Simulation summary

rock-salt LiCl in Fm-3m was studied in perturbation theory (r²SCAN), where its electronic dielectric constant supplied to AMSET equals 2.8.
the (010) Ag2MgGeO4 surface in Pc was studied in r²SCAN, where its IP equals 5.39 eV.
chalcopyrite zinc tin diphosphide (temperature: 300, mass of: Zn, mass: 183.7) was studied in Boltzmann equation in r²SCAN, with Zn's mass set to 183.7, where its κl,avg (300 K, BTE, r2SCAN, mass of one element modified) equals 17.23 W/m·K, its maximum directional κL at 300 K from the r2SCAN phonon Boltzmann transport equation with one element's mass modified equals 18.48 W/m·K, its lowest directional κL at 300 K (r2SCAN, phonon BTE, mass of one element altered) equals 16.60 W/m·K, its ratio of κph along the most conductive direction to that along the least conductive at 300 K with one element assigned a different mass (Boltzmann transport, r²SCAN meta-GGA) equals 1.11, its r2SCAN BTE isotope-pure κph at T = 300 K, averaged over directions, with one element assigned a different mass equals 18.92 W/m·K and its average phonon linewidth-to-frequency ratio at 300 K from the r2SCAN Boltzmann transport equation with the mass of one element modified equals 0.36 %.
Within r²SCAN+rVV10 with independent particles and HSE06's gap, at long wavelengths, wurtzstannite copper zinc silicon selenide is found to have a zero-frequency birefringence at the independent-particle level of 0.084 and a zero-frequency IPA refractive index n(0) of 2.71.
Within r²SCAN, sodium niobium oxide (NaNb2O4) in Pbcm is found to have a plasma frequency along the a axis of 1.31 eV, a plasma frequency ωp along b of 0.11 eV and a plasma frequency along the c axis of 1.32 eV.
Pt7Cu5 in Pmm2 was studied in r²SCAN, where its G equals 72 GPa and its modulus of elasticity equals 196 GPa.
Within Boltzmann equation in r²SCAN, ordered Mg0.5Cd0.5SnAs2 in I-4 is found to have a ratio of largest to smallest principal lattice thermal conductivity at 300 K from the phonon Boltzmann equation at the r²SCAN level of 1.03, a 300 K lattice thermal conductivity (LTC) in the lowest-κ direction from r2SCAN Boltzmann transport calculations of 8.23 W/m·K, a mean relative phonon linewidth at 300 K (r2SCAN) of 0.9 % and a r2SCAN BTE lattice thermal conductivity at 300 K, averaged over x, y and z of 8.40 W/m·K.
Within r²SCAN+rVV10, the Tc-Al compound TcAl3 in Immm is found to have a ΔHf of -0.36 eV atom⁻¹.
Within HSEsol, copper cadmium gallium telluride (CuCd2GaTe4) in I-42m is found to have a calculated smallest direct band-gap energy Eg,dir of 1.34 eV, a calculated band gap including spin-orbit coupling of 1.06 eV, a ρ_calc of 5.97 g cm⁻³ and an energy relative to competing phases of 21 meV/atom.
Within Boltzmann equation in r²SCAN+rVV10, SnSi2S6 in C2/c is found to have a proportion of κL due to wave-like phonon tunnelling at 300 K (Boltzmann equation, r2SCAN) of 5.00 %, a ratio of largest to smallest principal lattice thermal conductivity at 300 K from the phonon Boltzmann equation at the r²SCAN level of 1.18, a 300 K lattice thermal conductivity (LTC) in the lowest-κ direction from r2SCAN Boltzmann transport calculations of 2.65 W/m·K, an average relative linewidth ⟨Γ/ω⟩ at 300 K from the r2SCAN phonon Boltzmann equation of 1.30 % and a r2SCAN BTE lattice thermal conductivity at 300 K, averaged over x, y and z of 2.83 W/m·K.
Ba4Ag2O7 in P21/c (temperature: 300, mass of: Ag, mass: 63.5) was studied in Boltzmann equation in r²SCAN+U, with Ag's mass set to 63.5, where its r2SCAN+U Boltzmann-transport lattice thermal conductivity κ_lat at 300 K, averaged over x, y and z, with the mass of one element artificially changed equals 1.62 W/m·K, its lattice thermal conductivity along the most conductive direction at 300 K from the Boltzmann transport equation (r2SCAN+U, atomic mass of one element changed) equals 1.90 W/m·K, its smallest principal value of the lattice thermal conductivity tensor at 300 K from the Boltzmann transport equation with r²SCAN+U and a modified mass for one element equals 1.45 W/m·K, its κL,max/κL,min at 300 K with the mass of one element modified (r²SCAN+U, BTE) equals 1.32, its average isotopically pure lattice thermal conductivity at 300 K (BTE, r2SCAN+U, atomic mass of one element modified) equals 1.63 W/m·K and its mean phonon Γ/ω at 300 K (r2SCAN+U BTE, atomic mass of one species altered) equals 6.64 %.
Within HSE06, Sr5Bi2O2 in Ima2 is found to have a volume per atom of 30.3 Å³/atom.
ordered Sb2Te1.5S1.5 in Pmc21 was studied in an independent-particle absorption spectrum (r²SCAN, shifted to HSE06's gap), where its calculated absorption onset relative to the band gap equals 0.29 eV, its optical birefringence at 589 nm equals 1.057 and its refractive index at a wavelength of 589 nm equals 5.46.
WTe3O12 in P-1 (temperature: 300, grain: 20) was studied in Boltzmann equation in PET-MAD, on a structure that the potential relaxed and DFT didn't, where its coherence fraction κC/κL at 300 K (MLIP, BTE) equals 1.31 %, its 4ph share of the total scattering rate of heat-carrying phonons at 300 K (phonon BTE with an ML potential) equals 2.8 %, its mean free path above which phonons carry half of the heat at 300 K (Boltzmann transport, machine-learned potential) equals 60.0 nm, its a-axis lattice thermal conductivity at 300 K (BTE, machine-learned potential) equals 29.48 W/m·K, its MLIP-BTE κl ∥ b at 300 K equals 34.56 W/m·K and its c-axis lattice thermal conductivity at 300 K from the Boltzmann transport equation with a machine-learned potential equals 29.87 W/m·K.
Within a photodiode's simulation (drift-diffusion, with HSE06's gap and AMSET on r²SCAN's bands), sodium silver oxide (Na3AgO2) in Ibam (wavelength: 248, thickness: 2000, diameter: 50, bias: 3, gap: HSE06, bands: semilocal) is found to have a photodiode cut-off frequency of 1.80 GHz, a quantum efficiency η at λ = 248 nm of 100 %, an efficiency-bandwidth product of 1.80 GHz and a J_sat of 60.1 A/cm².
Within r²SCAN, Fe5SiB2 in I4/mcm is found to have a ΔHf of -0.27 eV atom⁻¹.
the (110) Zr4CN surface in Imma was studied in r²SCAN, where its specific surface energy equals 1.71 J/m2.
Within isotropic Eliashberg theory in r²SCAN, hafnium zirconium oxide (Hf3ZrO) in Cm is found to have a superconducting critical temperature Tc (isotropic Migdal–Eliashberg, r2SCAN) of 0.6 K.
Within r²SCAN, n = 2 Ruddlesden–Popper Sr3Ti2O7 (remark: without LO-TO splitting) is found to have an ω_max(Γ) of 689 cm^-1.
Within anisotropic Eliashberg theory in r²SCAN, Sc4BSe3 in Cmmm is found to have a Tc (anisotropic Eliashberg, r2SCAN, any SOC correction included) of 0.0 K.
the (100) pyrite-type lead(IV) oxide surface was studied in r²SCAN, where its specific surface energy equals 1.09 J/m2.
Within r²SCAN, half-Heusler MgAuSn in F-43m is found to have a volume per atom of 22.2 Å³/atom. Experimentally, MgAuSn (F-43m) has a volume of 21.95 Å³/atom (diffraction).
A (023) slab of iron aluminum silicide (Fe3Al2Si4) in Cmcm (nonmagnetic calculation) was studied in r²SCAN, where its work function Φ equals 4.48 eV.
YCrO4F in C2/m was studied in r²SCAN+U, where its incompressibility equals 77 GPa.
Within a learned potential, in random cells that it relaxed and DFT didn't, the Pd-Au-Pb compound PdAuPb4 in I422 (pair: Au Pd) is found to have an ordering energy from a machine-learning potential, with cells relaxed by the potential rather than by DFT of -2 meV/atom.
Hf3SiN2 in P63/mmc was studied in r²SCAN, where its calculated energy gap equals 0.00 eV.
Within Ziman's formula (on r²SCAN's electron-phonon coupling, with PBEsol's spin-orbit correction), rock-salt hafnium mononitride is found to have a relative increase in electron-phonon resistivity with temperature at 300 K in r²SCAN (spin-orbit correction included, if any) of 0.399 % per K.
Within r²SCAN, ordered Mg0.25Zn0.75O in Cm is found to have an incompressibility of 144 GPa.
chalcopyrite TlCuS2 in I-42d was studied in r²SCAN+rVV10, where its calculated energy gap equals 0.00 eV.
Within r²SCAN, a (130) slab of zirconium iron nitride (Zr3FeN) in Cmcm is found to have a specific surface energy of 1.77 J/m2.
the Sr-Au compound Sr2Au in Pnnm was studied in r²SCAN, where its ρ_calc equals 4.95 g cm⁻³, its energy relative to competing phases equals 2 meV/atom, its cohesive energy (E_coh) equals 2.93 eV atom⁻¹ and its D(EF) equals 0.55 per eV per atom.
Within perturbation theory (r²SCAN), Ag2CdSiSeS3 in Cm is found to have an electronic dielectric constant supplied to AMSET of 6.2.